According to PBEsol, ordered Zr$_{0.75}$Ti$_{0.25}$Se$_{2}$ (I$\bar{4}$2m) (remark: doubtful: the gap is so narrow that the bands may be inverted) has a hole effective mass (harmonic mean over directions) of 0.282 mₑ.

At the r²SCAN level, AgCu (P3m1) (-0.75% biaxial strain in the (11-20) plane) (remark: doubtful) shows an E$_{strained}$ − E$_{unstrained}$ of 0.754 meV atom⁻¹.

According to PBE, Ru$_{2}$IrAg (C2/m) has a density of states within about 0.2 eV of the Fermi energy of 1.335 states/eV per atom and an average electron speed at the Fermi level of 2.997 10⁵ m/s.

At the LDA level, BaHfGe (P4/nmm) shows a density of states within about 0.2 eV of the Fermi energy of 1.282 states/eV per atom.

According to PET-MAD-S 1.6 (machine-learned potential), TaP (P$\bar{6}$m2) (on the lattice of MoP) has a K$_{0}$ of 270 GPa. Experimentally, unstrained TaP (I41md) has a bulk modulus of 225 GPa (synchrotron XRD in a diamond anvil cell).

According to PBE, ScInN2 (R-3m) (at 4 GPa) has an average volume per atom of 12.1 Å³ per atom.

At the PBEsol level, ScTaAl2 (Pmn21) (+2% biaxial strain in the (001) plane) shows a unit-cell parameter a of 3.845 Å, a b lattice parameter of 7.610 Å, a unit cell dimension c of 5.114 Å, a mass density of 6.213 g/cm³, a ⟨d$_{NN}$⟩ of 2.665 Å and a shortest Ta–X distance (X in the first shell) of 2.702 Å.

According to PBE, Si (Pm-3m) (at 10 GPa) has a c$_{44}$ of 4.56 GPa.

According to PBEsol, MgZnAl$_{4}$O$_{8}$ (F$\bar{4}$3m) (+0.75% biaxial strain in the (111) plane) has an average volume per atom of 9.6 Å³ per atom.

At the PBEsol level, Sr$_{2}$HfTiO$_{6}$ (Fm$\bar{3}$m) (+1.6% biaxial strain in the (001) plane) shows an average volume per atom of 13.0 Å³ per atom.

According to WC, ordered ZnSe$_{0.75}$Te$_{0.25}$ (P3m1) has a m$_{e}$* of 0.09 mₑ.

At the PBEsol+U level, ErNbO₄ (erbium orthoniobate) (I-4m2) shows a total magnetic moment per atom of 0.50 μ_B/atom.

At the rev-vdW-DF2 level, CaSn$_{2}$ZnSe$_{4}$ (P4mm) (at 2 GPa) shows a unit-cell parameter a of 5.069 Å, a unit cell dimension c of 7.641 Å, a mass density of 5.571 g/cm³, a ⟨d$_{NN}$⟩ of 2.731 Å, a shortest Ca–X distance (X in the first shell) of 2.963 Å and a maximum first-shell bond length around calcium of 2.963 Å.

At the MACE-MPA-0 (machine-learned potential) level, Rb$_{3}$K$_{3}$Ag$_{2}$O$_{2}$ (Pmmm) shows a K$_{0}$ of 13 GPa.

At the HSE06@PBE level, SbBN2 (P-3m1) shows a calculated E$_{gap}$ of 2.36 eV.

According to PET-OMat-S+D3(BJ) (machine-learned potential), InGaP2 (P3m1) (+1.5% biaxial strain in the (0001) plane) has a lowest optical phonon frequency at Γ (imaginary shown as negative) of 44.05 1/cm.